First-principles data

Q: What does r2SCAN+rVV10 give for boron nitride in P-6m2?
A: The volume per atom is 9 A^3/atom.
In experiments on BN (F-43m), the volume is 5.91 Å³/atom (diffraction).